1. rhombohedral AlBN$_2$(11$\bar{2}$0) surface (R3m), 5.7 Å film: r2SCAN (remark: doubtful: the cells may differ in a second way, such as a distortion that only some of them made, so their differences needn't come from the stated change) CBM depth below vacuum 2.31 eV
2. zinc-blende ZnTe(110) surface, 4.4 Å film: PBE CBM depth below vacuum 3.09 eV; vs lab value: ZnTe (zincblende, F-43m): electron affinity 3.53 eV
3. TaVMoO8, sheet: PBE (remark: doubtful) CBM depth below vacuum 7.40 eV
4. monoclinic BaAu$_2$PbO$_4$(010) surface (C2/m), 9.5 Å film: r2SCAN CBM depth below vacuum 4.74 eV
5. Sb2S3 (Pnma), sheet, 2 layers: PBE CBM depth below vacuum 4.33 eV
6. NaCl-type SnSe(001) surface, 6.0 Å film: PBE CBM depth below vacuum 3.29 eV; vs lab value: SnSe (orthorhombic (GeS-type, Pnma)): electron affinity 4.03 eV ((100) face, photoemission plus optical absorption)
7. InCu3O2 (R-3m), (0001) surface, 13.0 Å film: BLYP CBM depth below vacuum 3.69 eV
8. 2H-SnS2 (P-3m1), sheet, 3 layers: PBE+D3(BJ) CBM depth below vacuum 5.21 eV; vs lab value: SnS2 (P-3m1): electron affinity 4.24 eV
9. WSBr (F-43m), (001) surface, 15.1 Å film: HSE06@PBE CBM depth below vacuum 3.45 eV
10. orthorhombic ordered Ba$_{0.5}$Ca$_{0.5}$ZrO$_3$(100) surface (Imm2), 5.8 Å film: AM05 CBM depth below vacuum 0.64 eV
11. InAlSb2 (R3m), (11-20) surface, 4.5 Å film: HSE06@PBE CBM depth below vacuum 3.53 eV
12. chalcopyrite AgGaSe$_2$(110) surface, 8.4 Å film: PBE CBM depth below vacuum 4.19 eV
13. In2GaAlAs4 (Cm), (010) surface, 10.4 Å film: PBE CBM depth below vacuum 4.15 eV
14. GeSb2Se2Te2 (R3m), sheet, 1 layer: LDA (remark: doubtful) CBM depth below vacuum 4.37 eV
15. WSeTe, two-dimensional (2D) nanosheet: HSE06@PBE (remark: doubtful) CBM depth below vacuum 3.45 eV
16. ordered Hf$_{0.5}$Zr$_{0.5}$Se$_3$, two-dimensional (2D) nanosheet: WC (remark: doubtful) CBM depth below vacuum 5.06 eV